First-principles data

Compound, Space group, Case, Theory, Remark, Result, experiment
palladium(IV) oxide, #62, -, HSE, -, theoretical lowest direct bandgap 2.17 eV, -
zinc-blende aluminium arsenide, #216, -, GGA-PBEsol, -, formation energy -0.44 eV atom⁻¹, formation enthalpy -116.3 kJ/mol (298.15 K)
DyAlB₄, #55, -, r²SCAN, 4f moments left out, magnetic moment 0.00 μB/atom, -
LiBa₄Ge₂ON₅, #2, -, "r2SCAN with the gap of HSE06, with independent particles", -, optical constant k of the film at 193 nm 1.14; n_film(193 nm) 2.21, -
iron thiosilicate(100), #111, -, r²SCAN, may be polar, surface energy γ 0.63 J m⁻², -
InAl4Bi2Sb3, R3m, -, HSE06+D3, -, mean atomic volume 30.1 Å3/atom, -
HfTiMoO7, Cmcm, gap: G0W0, G0W0@r2SCAN, -, "theoretical smallest direct gap from G₀W₀, neglecting the electron–hole interaction 1.83 eV", -
gallium mononitride, #136, -, r²SCAN, -, theoretical lowest direct bandgap 2.34 eV, "GaN (2H, P63mc): band gap 3.4 eV"
rock-salt calcium monotelluride, -, -, r2SCANh, -, theoretical lowest direct bandgap 3.64 eV; theoretical band gap in the presence of spin-orbit coupling 2.19 eV; crystallographic density Dx 4.28 g/cc; signed distance to the hull of all other phases (positive above) -1026 meV atom⁻¹, "optical gap 4.1 eV, density 4.33 g/cm³ (B1)"
CaLu2O4, Fd-3m, -, HSEsol, -, mean atomic volume 14.7 Å3/atom, CaLu2O4 (Pnma): volume 13.29 Å³/atom (diffraction)
CdIn₄Al₂As₄Se₄, #119, -, r2SCAN+rVV10, -, mean atomic volume 27.4 Å3/atom, -
TiTaWSb, #47, -, r²SCAN, -, crystallographic density Dx 12.81 g/cc; signed distance to the hull of all other phases (positive above) 207 meV atom⁻¹; cohesive energy (E_coh) 5.92 eV atom⁻¹; electronic density of states at the Fermi level N(EF) 0.35 per eV per atom, -
Cu₅TaO₆, #2, -, r2SCAN+U, -, magnetic moment 0.00 μB/atom, -
SnF4, I4/mmm, temperature: 300, Boltzmann equation in the hybrid HSE06+D3, -, "HSE06-BTE ⟨κl⟩ at 300 K 6.58 W/mK; lowest principal lattice thermal conductivity (LTC) at 300 K from an HSE06 phonon BTE calculation 1.75 W/mK; ratio of maximum to minimum directional lattice thermal conductivity at 300 K from the Boltzmann transport equation with HSE06 5.13; mode-averaged relative phonon linewidth ⟨Γ/ω⟩ (HSE06 + BTE, 300 K) 2.97 %; proportion of lattice thermal conductivity due to interband phonon tunnelling at 300 K (Boltzmann transport, HSE06) 4.40 %", -
W₃Si₄O₈S₆, #189, -, r2SCAN+rVV10, -, compression modulus 66 GPa, -
BaCaMgWN₄, #14, temperature: 300, r²SCAN, -, "κL,c(300 K) from DFT (r2SCAN) + phonon BTE 2.90 W/mK", -
AcHO, R-3m, -, r²SCAN, -, shear elastic modulus 42 GPa; Young's modulus 107 GPa, -
NdBi2, Cmcm, -, r2SCAN+rVV10, -, formation energy -0.78 eV atom⁻¹, -
Fe₂Cr₃O₁₂, #14, -, r2SCAN+U, -, slope of wavenumber versus pressure for the highest mode at the Brillouin zone centre 0.52 cm⁻¹ per GPa; Grüneisen parameter γ of the highest Γ-point mode 0.01; pressure-induced shift rate of the highest-frequency Raman peak -0.42 cm⁻¹ per GPa; B (hydrostatic compression) 26 GPa; ω_max(Γ) without LO-TO splitting 1044 cm-1, -
h-gadolinium ferrite, -, -, r2SCAN+U, -, "maximum longitudinal piezoelectric strain coefficient 0.9 pC/N; maximum longitudinal piezoelectric constant e33 0.14 C/m²; maximum effective transverse piezoelectric coefficient e31,f 0.09 C/m²; hydrostatic piezoelectric strain constant 0.0 pC/N; lowest eigenvalue of the piezoelectric strain tensor d_3jk (field along polar axis 3) -0.6 pC/N; max. piezoelectric shear coefficient d_shear 1.0 pC/N", -
BeB₂S₄, #82, -, r²SCAN, -, mean atomic volume 14.1 Å3/atom, -
ScCu₃Al₂, #164, -, "r2SCAN, for the best-conducting or the mean polarisation", above a zero of ε1 at 3.61 eV that is too damped to count, energy of the lowest-lying plasmon mode for the most conducting or the mean polarization 15.05 eV, -
Al₂SiO₅, #141, -, GGA-PBEsol, -, shear elastic modulus 111 GPa; Young's modulus 284 GPa, "Al2SiO5 (sillimanite, Pnma): shear modulus 91.5 GPa (298 K, Voigt-Reuss-Hill average), Young's modulus 236 GPa (single crystal, isotropic average)"
Fe₃Co₂NiSi₂, #115, -, r²SCAN, -, shear elastic modulus 102 GPa; Young's modulus 263 GPa, -
Cu3SeS2, R-3m, -, r²SCAN, -, theoretical E_gap 0.00 eV, -
Mg4HgCd2ZnSb16, P1, (010) surface, r2SCAN+rVV10, -, surface energy γ 0.61 J m⁻², -
chalcopyrite Ga₀.₅Al₀.₅P, -, -, r²SCAN, -, compression modulus 89 GPa, -
Ag₂BeSiO₄, #20, -, r²SCAN, -, formation energy -1.92 eV atom⁻¹, -
BaNd₂MnSeS₄, #140, -, HSE, 4f levels left out, theoretical lowest direct bandgap 1.83 eV, -
TaMnRu₂, #225, -, r²SCAN, -, magnetic moment 0.00 μB/atom, -
HfCu₃, #59, -, r²SCAN, -, compression modulus 155 GPa, -
RhBO₃(101̄4), #167, -, r²SCAN, -, surface energy γ 1.40 J m⁻², -